Calculated properties

lithium carbonate in P42mc
functional: HSE
formation energy from the elements: -1.96 eV per atom
expt.: Li2CO3 (C2/c): formation enthalpy = -1215.9 kJ/mol (298 K)

CoPt3 in P63/mmc
functional: GGA-PBE
average volume per atom: 14.7 Å^3/atom
expt.: CoPt3 (Pm-3m): volume = 14.06 Å³/atom (diffraction)

LiAg3O2 in Ibam
functional: r²SCAN
average volume per atom: 14.0 Å^3/atom
expt.: volume = 14.10 Å³/atom (diffraction)

BaBe(BF4)F3 in P21
functional: r²SCAN
r2SCAN high-frequency relative permittivity: 2.02